DFT results

[DFT (r2SCAN)] NiTe₃Th (Cmcm): calculated band gap = 0.3 eV
[GW (G0W0 from HSE06)] CaLiN (Pnma), start: HSE06: calculated band gap = 2.9 eV
[DFT-PBE] Cl₂CuNa (I-42d): calculated band gap = 1.4 eV
[r²SCAN+rVV10] LiTiPdGa (F-43m): calculated band gap = 0.9 eV
[r²SCAN+rVV10] thallium magnesium chloride (C2/c), NSP calculation: calculated band gap = 4.8 eV
[hybrid DFT (HSE06)] Cu₃LiS₄Ti (Fmm2): calculated band gap = 2.4 eV [experimental value: Cu3LiS4Ti (P-43m): band gap 2.23 eV (powder, diffuse reflectance)]
[hybrid DFT (HSE06)] H₄MgSr (Cmc2₁): calculated band gap = 3.7 eV
[DD-r²SCANH with spin-orbit coupling] BaCuFSe (P4/nmm): calculated band gap = 2.9 eV [experimental value: band gap 3.0 eV (P4/nmm, 298 K, bulk, undoped)]